Calculated properties

compound, space group, experiment, method, average volume per atom [Å³/atom]
ZrSnO4, P2/c, -, r²SCAN+rVV10, 12
AlMg2AgTe4, "I-42m, tetragonal", -, HSEsol, 31
RbZnSn3, Cmcm, -, r²SCAN+rVV10, 29
AlAsO3, "Pnma, orthorhombic", -, PBE0, 10
Zn2LaPN4, "I-42m, tetragonal", -, rev-vdW-DF2, 12
WRb2Se4, "Pnma, orthorhombic", -, r²SCAN+rVV10, 33
Mg2GeSiN4, "Pmn21, orthorhombic", -, DFT (r2SCAN), 11
GaZnY, "P63/mmc, hexagonal", -, DFT (r2SCAN), 20
In4Te3, "Pnnm, orthorhombic", volume = 31.62 Å³/atom (diffraction), HSEsol, 31
Mg2Ge2AsP3, C2, -, DFT (r2SCAN), 23
MnCo3Ga4, Cm, -, DFT (r2SCAN), 13
MnFe2Ge, "Fm-3m, cubic", -, DFT (r2SCAN), 12
GaZn5Rh6, "Cmmm, orthorhombic", -, DFT (r2SCAN), 13
TiSn3O8, Immm, -, DFT (r2SCAN), 12
Sn3GaNb12, "Pmmm, orthorhombic", -, DFT (r2SCAN), 18
GaHg2AgS4, "I-42m, tetragonal", -, hybrid DFT (HSE06), 24
Ti4AlN2, Cmcm, -, DFT (r2SCAN), 13
SnCd2SiAs4, "I-4, tetragonal", -, r²SCAN+rVV10, 26
Sn3Zr5N, "P63/mcm, hexagonal", -, DFT (r2SCAN), 20
TiMgF6, "R-3, rhombohedral", -, r²SCAN+U+rVV10, 12
V2TiO4, "Cmmm, orthorhombic", -, r²SCAN+U, 11
Ga4Th3, "Immm, orthorhombic", -, DFT (r2SCAN), 24
Sc3Te3Se, "I4132, cubic", -, r²SCAN+rVV10, 26
Li3CrV4O8, C2/m, -, r²SCAN+U, 9
In6WO12, R-3, volume = 12.19 Å³/atom (diffraction), r²SCAN+rVV10, 12
AlTa4C3 MAX phase, -, "volume = 12.64 Å³/atom (293 K, diffraction)", DFT (r2SCAN), 13
Cd2Au3Ba, "Cmcm, orthorhombic", -, DFT (r2SCAN), 25
K3Tl(TeO3)2, P-3, -, DFT (r2SCAN), 20
HfMgSc2, "Pmm2, orthorhombic", -, DFT (r2SCAN), 23
PtBiSe, "P213, cubic", -, DFT (r2SCAN), 23
In8As7P, "F-43m, cubic", -, r²SCAN+rVV10, 28
weberite-type NbGd3O7, "Cmcm, orthorhombic", -, DFT (r2SCAN), 14